Simulation summary

r²SCAN gives Sc5Bi4S (#139) a theoretical density of 7.153 g cm⁻³, a mean nearest-neighbor separation of 2.822 Å, a unit cell dimension a of 4.163 Å, a lattice constant c of 29.27 Å and a ⟨dNN⟩ (Bi site, 6-fold coordination) of 2.976 Å.
HSE predicts that La4NiPdN4 (#65) (biaxially strained by +1.2% in the (001) plane) has a computed E_gap of 0.00 eV.
MACE-MPA-0 (machine-learned potential) predicts that Ru3RhPt2 (#156) has a lowest optical phonon frequency at Γ (imaginary shown as negative) of 29.28 cm⁻¹.
r2SCAN+rVV10 gives RhNi3Ag2 (#38) a mean density of states in a window of roughly ±0.2 eV centred on EF of 1.089 states/eV per atom, a spin polarization near the Fermi level of -74.30 % and a maximum local spin moment of 0.784 μ_B.
DFT-LDA gives BeCd5Te6 (P3m1) an electron effective mass of 0.07 m_0.
optPBE-vdW gives HfZr2Hg3 (#139) (remark: doubtful: it includes the strain energy of another functional's geometry) a formation energy per atom of -0.05 eV/atom.
GGA-PBEsol gives NiTiSb2O8 (#65) a net magnetic moment μ of 0.17 Bohr magnetons per atom.
MACE-MPA-0 (machine-learned potential) predicts that Ga2AlB2As5 (#8) (biaxially strained by +1% in the (010) plane) has a strain energy Es of 1.814 meV per atom and a mean in-plane stress (negative in compression) of 1.479 GPa.
r²SCAN gives Cu3AgIn5 (#119) ([001]–[100] shear strain: +4.5%) a computed E_gap of 0.00 eV.
MGGAC gives Ca2MnSe3 (#63) (in the ferromagnetic phase) a net magnetic moment μ of 0.83 Bohr magnetons per atom.
r²SCAN predicts that MgTaPd2 (Cmmm) has a mean density of states in a window of roughly ±0.2 eV centred on EF of 0.622 states/eV per atom.
rVV10 gives joséite-B (Bi4Te2S) a bulk modulus of 37 GPa.
MACE-MPA-0 (machine-learned potential) predicts that CuCdZn5O7 (#160) has a formation energy per atom of -1.33 eV/atom.
GGA-PBEsol gives Sr3In4O9 (#155) a formation energy per atom of -2.09 eV/atom.
MACE-MPA-0 (machine-learned potential) predicts that PuPb (#65) has a volume of 27.9 Å³ per atom.
r²SCAN gives AgInS2 (#38) a volume of 24.8 Å³ per atom. Experimentally, AgInS2 (R-3m) has a volume of 19.76 Å³/atom (diffraction).
r²SCAN predicts that HgTe (P63/mmc) (remark: doubtful: it relaxed to a cell whose proportions differ from the given one's by over 8%) has a formation energy per atom of -0.05 eV/atom. Experimentally, HgTe (F-43m) has a formation enthalpy of -33.89 kJ/mol.
r²SCAN gives TlNbO4 (#13) a volume of 12.9 Å³ per atom.
rev-vdW-DF2 gives NbMo2Se4Te2 (#187) (+0.8% strain applied along the [11-20] axis) a mean density of states in a window of roughly ±0.2 eV centred on EF of 0.451 states/eV per atom, a spin polarization near the Fermi level of -5.78 %, a maximum local spin moment of 0.207 μ_B, a strain energy Es of 0.286 meV per atom and a longitudinal stress in uniaxial tension (+) or compression (−) of 0.374 GPa.
r2SCAN0 gives Ag2Al2S2TeSe (#1) (P1 ordering, 58% unlike pairs) a computed E_gap of 2.13 eV.
r²SCAN predicts that HfRhGe (#62) has a mean density of states in a window of roughly ±0.4 eV centred on EF of 0.586 states/eV per atom, a polycrystalline shear modulus in the Voigt-Reuss-Hill approximation of 87.49 GPa, a Young's modulus (Voigt–Reuss–Hill average) of 227.1 GPa, a ν_VRH of 0.298, a longitudinal sound velocity vl (polycrystalline) of 5.035 km s⁻¹ and a speed of sound (shear waves, polycrystal) of 2.701 km s⁻¹.
r²SCAN gives MnSe (Cmcm) (remark: not the ground state) a theoretical density of 5.378 g cm⁻³, a mean nearest-neighbor separation of 2.744 Å, a unit cell dimension a of 3.863 Å, a b-axis length of 6.686 Å, a lattice constant c of 6.404 Å and a ⟨dNN⟩ (Mn site, 8-fold coordination) of 2.859 Å. In experiments on MnSe (Fm-3m), the density is 5.55 g/cm³ (288 K).
GGA-PBEsol gives LiCa2AlSe4 (#82) a formation energy per atom of -1.37 eV/atom.
GFN1-xTB (tight binding) predicts that Pb3CdSe2Te2 (R-3m) has a volume of 27.7 Å³ per atom.